Computed values

We ran DFT (r2SCAN) on Al3B4N7 (space group R3m) (at p = 5 GPa) and found that its lattice constant a is 2.791 Å, its lattice constant c is 48.02 Å, its density is 3.417 g/cm³, its mean distance to the nearest neighbour is 1.611 Å, its shortest distance from Al to its first shell of neighbours is 1.776 Å and its longest distance from Al to its first shell of neighbours is 1.863 Å. We ran DFT-PBEsol on K2AuBrCl3 (space group Amm2) (remark: doubtful: a missing or small moment may come from starting with too little spin, or none) and found that its density of states within about 0.4 eV of the Fermi level is 0.314 states/eV per atom. When Au3Cu5 (space group Cmmm) is calculated with DFT (r2SCAN), the longest distance from Au to its first shell of neighbours is 2.804 Å. When ZrTaC (space group R3m) is calculated with hybrid DFT (HSE06), the elastic constant C13 is 106.0 GPa, the elastic constant C33 is 328.8 GPa, the elastic constant C44 is 18.00 GPa, the Poisson's ratio (Hill average) is 0.384, the longitudinal speed of sound in a polycrystal is 4.925 km/s and the transverse speed of sound in a polycrystal is 2.141 km/s. We ran DFT (r2SCAN) on TiCuZnGa (space group Pmmm) (cell parameters taken from TiAuZnGa) and found that its density of states within about 0.2 eV of the Fermi level is 0.720 states/eV per atom, its mean Fermi velocity is 3.723 10⁵ m/s, its Drude plasma energy (mean over directions) is 4.609 eV and its resistivity times mean free path, ρλ (mean over directions) is 10.35 10⁻¹⁶ Ω m². We ran DFT-PBEsol on VAl2 (space group Cmmm) and found that its phonon-limited resistivity at 300 K is 29 μΩ cm. We ran DFT-PBEsol on RhSi2 (space group Fm-3m) and found that its lowest optical phonon at the zone centre (negative if imaginary) is 275.3 cm⁻¹ and its electrons' mean free path at 300 K is 5.694 nm. When Pt3Se4Te2 (space group P-3m1) is calculated with r2SCAN+rVV10, the energy of formation is -0.4 eV/atom. When La2NbAsO8 (space group I-4m2) ((100)-plane biaxial strain: +2%, cell clamped out of plane) is calculated with DFT (r2SCAN) (remark: without LO-TO splitting), the top optical phonon is 857 cm-1. In the lab, unstrained BaZrO3 (cubic perovskite, Pm-3m) shows a highest zone-centre phonon of 516 cm⁻¹ (single crystal, infrared reflectivity with Kramers-Kronig analysis). When cubic BaZrO3 (-2% [001] uniaxial strain) is calculated with DFT (r2SCAN) (remark: without LO-TO splitting), the top optical phonon is 551 cm-1. When CuPdAs (space group F-43m) is calculated with SOGGA, the energy of formation is -0.1 eV/atom. When La3Tl3SeS2Te3 (space group Cm) is calculated with rVV10 (remark: doubtful: it includes the strain energy of another functional's geometry), the energy of formation is -1.4 eV/atom. When ZnSe2C2O6F6 (space group R-3) is calculated with HSE06+D3(BJ), the mean electron mass is 0.93 m_e. We ran DFT (LDA) on B2 CoFe (space group Pm-3m) (-3% (111) biaxial strain) and found that its lowest optical phonon at the zone centre (negative if imaginary) is 239.2 cm⁻¹. We ran hybrid DFT (HSE06) on MgLa2ZrO6 (space group R-3) (remark: without LO-TO splitting) and found that its top optical phonon is 712 cm-1. When Rb2LaBiS4 (space group P2/m) is calculated with hybrid DFT (HSE06), the hole mass (harmonic mean over directions) is 0.664 m_e.